[HSE06] CsIn3 (I-4m2), Ge substituting for In (5-fold site), 11.1% Ge: calculated HOMO-LUMO gap = 0.000 eV
[PET-MAD-S 1.6 (machine-learned potential)] MgAlB4 (P6/mmm), Sn substituting for Al, 1 in 4: ΔE_sub = 3.9 eV
[HSE06] Fe3PtPd2 (Pmmm), (110) surface, 4.3 Å film: DOS within ~0.2 eV of EF = 0.300 states/eV per atom, largest on-site spin moment = 3.472 μB
[PBEsol+DMFT] Fe3CoPt4 (P4/mmm): largest persistent d-electron local moment in the paramagnet = 2.679 μB, largest unscreened (instantaneous) d-shell local moment = 2.884 μB
[optB86b-vdW] TaNi2P2 (P-3m1), (11-20)-oriented surface, slab thickness = 14.6 Å (remark: doubtful: it includes the strain energy of another functional's geometry): surface energy = 1.7 J/m^2
[PBEsol] Cs2LiSb (Cmcm) (remark: without LO-TO splitting): ω_max(Γ) = 431 cm-1
[r²SCAN+SOC] SrNiAl2 (R-3m), Pb on the Al site (Pb_Al), 1 out of 16 (remark: doubtful: it includes the strain energy of another functional's geometry): ΔE_sub = 0.2 eV
[BEEF-vdW] AuAgSn2 (P21/m), (010)-oriented surface, slab thickness = 4.3 Å (remark: doubtful: the k-mesh, or the interpolation on it, may be too coarse): E_vac − EF = 4.5 eV
[optB88-vdW] ZrAg5 (C2/m), (100)-oriented surface, slab thickness = 13.1 Å: DOS within ~0.2 eV of EF = 0.553 states/eV per atom
[HSEsol] Sr3Cd2P4 (C2/m), (010)-oriented surface, slab thickness = 6.4 Å (remark: doubtful: the gap is so narrow that the bands may be crossed or inverted): calculated electronic band gap = 0.1 eV
[PBEsol] TaIr (Pmma), Au on the Ir site (Au_Ir) (site 1 of 2), 1 out of 12: DOS within ~0.4 eV of EF = 0.740 states/eV per atom
[PBEsol] InGaTe3 (C2), (100)-oriented surface, slab thickness = 19.1 Å (remark: doubtful: the cell's symmetry or starting geometry may have kept it from a lower structure): calculated electronic band gap = 0.6 eV
[PBEsol] HfZrAsP (P-6m2), (11-20)-oriented surface, slab thickness = 5.5 Å: DOS within ~0.2 eV of EF = 0.422 states/eV per atom
[r²SCAN] Sc2BiSe (R-3m), Ta substituting for Sc, 1 in 14: DOS within ~0.4 eV of EF = 0.426 states/eV per atom
[optB88-vdW] wurtzite magnesium telluride (P63mc), As on the Mg site (As_Mg), 1 out of 18: total magnetization of the cell = 0.998 μB, largest on-site spin moment = 0.302 μB
[r²SCAN+D3(BJ)-ATM] SbAsTe3 (Pnma), sheet, 1 layer: CBM depth below vacuum = 4.1 eV
[HSE06] RhPt4Al5 (P4/m), (101)-oriented surface, slab thickness = 8.5 Å: DOS within ~0.2 eV of EF = 0.240 states/eV per atom
[SCAN0] AgHgPS4 (Pc), Sb on the S site (Sb_S) (site 1 of 4), 1 out of 16 (remark: doubtful): calculated maximum bandgap in the neighbourhood of the Fermi energy = 1.890 eV; vs expt.: undoped AgHgPS4 (Pc): band gap = 2.63 eV (optical band gap)
[MVS] K2ZrTaO6 (Fm-3m), neutral vacancy on the K sublattice (V_K), 30-atom host supercell: DOS within ~0.4 eV of EF = 0.560 states/eV per atom
[r²SCAN+SOC] C14 MgIr2: calculated electronic band gap = 0.0 eV
[r²SCAN] Nb2Pt9Al (P4/mmm), neutral vacancy on the Pt sublattice (V_Pt) (site 3 of 4), 24-atom host supercell: average outward movement of the atoms coordinating the defect site = -0.036 angstrom, maximum host-atom displacement = 0.065 angstrom
[r²SCAN] hcp silver, substitutional Sb (Sb_Ag), 2.08% Sb doping: DOS within ~0.4 eV of EF = 0.257 states/eV per atom
[r²SCAN] Sr3Sn5 (Cmcm), Ga on the Sn site (Ga_Sn) (11-fold site), 1 out of 20: ΔE_sub = 0.1 eV
[r²SCAN] Sc2ZnAl (P4/mmm), (110) surface, 4.7 Å film: surface energy = 1.4 J/m^2